Calculated properties

chalcopyrite CuAlSe2 (-1% isotropic strain within the (100) plane) was studied in ωB97X, where its calculated smallest direct gap equals 6.824 eV. In experiments on unstrained CuAlSe2 (I-42d), the band gap is 2.67 eV (direct).
Within hybrid DFT (HSE06), Sn2ZrS3Se3 in P3m1 (at 1 GPa) is found to have a calculated smallest direct gap of 1.899 eV.
F2 Sr2 Te1 in I4/mmm, tetragonal was studied in N12-SX, where its calculated smallest direct gap equals 3.354 eV.
Within DFT (r2SCAN), BaPbCdO2Br2 in Cm is found to have a calculated smallest direct gap of 3.159 eV.
O9 Pb1 Si4 in C2, monoclinic was studied in mBJ, where its calculated smallest direct gap equals 5.152 eV.
In1 S3 Sb1 in R3c, rhombohedral was studied in hybrid DFT (HSE06), where its calculated smallest direct gap equals 1.881 eV and its hole mass (harmonic mean over directions) equals 0.754 m_e.
Within hybrid DFT (HSE06), Ba1 Nb2 O8 Ti1 in C2/m, monoclinic is found to have a calculated smallest direct gap of 4.638 eV.
Within hybrid DFT (HSE06), Cu2 Ge1 S1 Se2 in Cmc21, orthorhombic (-1.2% isotropic strain within the (010) plane) is found to have a calculated smallest direct gap of 1.238 eV, an energy relative to the unstrained cell of 2.336 meV/atom and a mean in-plane stress, positive in tension of -1.503 GPa.
Within hybrid DFT (HSE06), rock-salt YN in Fm-3m is found to have a calculated smallest direct gap of 1.537 eV. As measured, it has a smallest direct gap of 1.45 eV (powder, optical absorption edge).
Al2 N3 Sc1 in P-6m2, hexagonal (+1.5% [1-100] uniaxial strain, lateral dimensions fixed) was studied in AM05, where its calculated smallest direct gap equals 2.364 eV.
beta-BeO (+2% biaxial strain in (110), no Poisson relaxation) was studied in GW (G0W0 from r2SCAN), where its calculated smallest direct gap equals 9.924 eV. Measurements on unstrained BeO (P63mc) find a band gap of 10.59 eV (ground-state structure, not zinc-blende; at Γ).
Al2 N4 Sn1 Zn1 in I-4, tetragonal was studied in hybrid DFT (HSE06), where its calculated smallest direct gap equals 3.028 eV.